Calculated properties

We ran MACE-MPA-0 (machine-learned potential) on BaMn2PbGe in Cmcm (remark: not the ground state; doubtful: the cell and its end members may not have kept one structure) and found that its ΔH_mix relative to BaMn2Ge2 (I4/mmm) and BaMn2Pb2 (I4/mmm) is -9.996 meV atom⁻¹.
We ran DFT-HSE06 on CdZn5S4Se2 in P3m1 (using the MgZn5S4Se2 cell parameters) and found that its calculated E_g (direct) is 1.934 eV.
We ran DFT-r2SCAN on Sc2NiIn in P4/mmm and found that its volume is 18.9 Å^3/atom.
We ran PET-OMAD-S (machine-learned potential) on LiIrS2 in P63/mmc and found that its C11 is 168.6 GPa, its C12 is 70.72 GPa, its C13 is 39.73 GPa, its C33 is 120.0 GPa and its C44 is -17.77 GPa.
We ran PET-OMat-S (machine-learned potential) on BaFeRhP2 in I-4m2 and found that its Voigt–Reuss–Hill shear modulus is 47.30 GPa, its Hill-averaged Young's modulus is 118.1 GPa, its C11 is 173.8 GPa, its C12 is 58.69 GPa, its C13 is 41.92 GPa and its C33 is 101.0 GPa.
We ran DFT-r2SCAN on Cr3Ge in Pm-3n (-3% biaxial strain parallel to (111)) and found that its volume is 11.3 Å^3/atom.
We ran DFT-r2SCAN on Pt2CuAl6 in P-3m1 and found that its volume is 16.7 Å^3/atom.
We ran rVV10 on GeSn3O4 in Amm2 (remark: without LO-TO splitting) and found that its top zone-centre optical mode is 439 1/cm.
When HfW2O8 in C2/m is calculated with HSE06+BSE, the ground-state direct-exciton binding energy is 1.549 eV, the E_opt (first bright exciton) is 3.699 eV and the refractive index at λ = 589 nm from the Bethe–Salpeter equation is 2.006.
We ran vdW-DF-C09 on chalcopyrite AgAlS2 in I-42d (-1% uniaxial strain along [001]) and found that its strain energy E_s is 0.164 meV atom⁻¹ and its stress along the uniaxial loading direction (positive for tension) is -0.239 GPa.
When SrPbN2 in I-42d is calculated with DFT-PBEsol, the volume is 18.0 Å^3/atom.
When Hg2Mg2STe2Se in Amm2 (using the Cd2Mg2STe2Se cell parameters) is calculated with DFT-PBEsol (remark: without LO-TO splitting), the top zone-centre optical mode is 321 1/cm.
When CdAlGaSe3Te in P1 is calculated with DFT-HSE06 (remark: doubtful: it includes the strain energy of another functional's geometry), the ΔH_mix relative to CdGa2Se3Te (P1) and CdAl2Se3Te (P1) is 1.917 meV atom⁻¹.
When NaLiTe in P4/nmm is calculated with DFT-PBEsol, the formation energy from the elements is -0.98 eV atom⁻¹.
When PdNiTe4 in P2/m is calculated with rVV10, the wavenumber of the lowest-lying optical phonon at the Brillouin zone centre (negative if imaginary) is 65.69 1/cm.
When Rb2BaCd2O4 in C2/m is calculated with OFR2, the formation energy from the elements is -1.51 eV atom⁻¹.
Experimentally, InSb (F-43m) has a volume of 33.98 Å³/atom (diffraction). We ran DFT (LDA) on InSb (indium(III) antimonide) and found that its volume is 33.8 Å^3/atom.
We ran DFT-r2SCAN on Au2Zn4GeSi in P-6m2 and found that its density ρ is 9.229 g/cm³, its mean distance to the closest neighbouring atom is 2.589 Å, its a is 4.485 Å, its c-axis length is 7.809 Å and its Au-site bond length averaged over the 11 nearest neighbours is 2.761 Å.
We ran DFT-PBEsol on Hf2PdAu in Fm-3m (remark: without LO-TO splitting) and found that its top zone-centre optical mode is 123 1/cm.
We ran r²SCAN+D3(BJ) on Y3Si2 in R-3m and found that its density of states within about 0.2 eV of the Fermi energy is 1.077 states/eV per atom.
When LaNiZnGa in R3m is calculated with PET-OMat-S (machine-learned potential), the Voigt–Reuss–Hill shear modulus is 24.88 GPa, the Hill-averaged Young's modulus is 66.93 GPa, the C11 is 116.3 GPa, the C12 is 68.03 GPa, the C13 is 54.27 GPa and the C33 is 81.27 GPa.
When LuScTa2O8 in I-4m2 is calculated with DFT-HSE06 (remark: without LO-TO splitting), the top zone-centre optical mode is 975 1/cm.
When ZrTi2CuCd2 in I4/mmm (using the ZrTi2CuIn2 cell parameters) is calculated with BEEF-vdW (remark: doubtful: the cell isn't fully relaxed), the magnetic moment per atom is 0.12 Bohr magnetons per atom.
We ran MACE-MPA-0+D3(BJ) (machine-learned potential) on BaCaBiAsO6 in R3 (remark: without LO-TO splitting) and found that its top zone-centre optical mode is 661 1/cm.
In experiments on unstrained ZrPt (A3), the band gap is 0 eV (a metal, no gap). When ZrPt in Pmma (using the TiPt cell parameters) is calculated with HISS, the calculated band-gap energy is 0.00 eV.
When Hg2Ge2P3As in C2 is calculated with HSEsol, the calculated E_g (direct) is 0.680 eV and the directionally averaged hole effective mass (harmonic mean) is 0.103 m₀.
When In2Ga2AlAs5 in I-4m2 is calculated with r²SCAN+rVV10, the calculated band-gap energy is 0.80 eV.
When MoCoAl5 in P4/mmm is calculated with r²SCAN+SOC, the density of states within about 0.2 eV of the Fermi energy is 0.437 states/eV per atom, the maximum site-projected spin moment is 0.906 Bohr magnetons and the maximum absolute site-resolved orbital moment m_orb is 0.026 Bohr magnetons.
We ran MACE-MPA-0 (machine-learned potential) on TaNiCo4 in F-43m and found that its volume is 12.1 Å^3/atom.
When B4PAsSb2 in Amm2 (ε_biax = +1.5% in the (010) plane, all other strains zero) is calculated with DFT-HSE06, the calculated E_g (direct) is 1.298 eV.
When CaV2O5 in Pmmn is calculated with DFT-r2SCAN, the maximum site-projected spin moment is 0.768 Bohr magnetons.
When SrTaP2O8 in C2/m (ε_biax = +2% in the (001) plane, all other strains zero) is calculated with DFT (LDA), the density of states within about 0.4 eV of the Fermi energy is 0.433 states/eV per atom.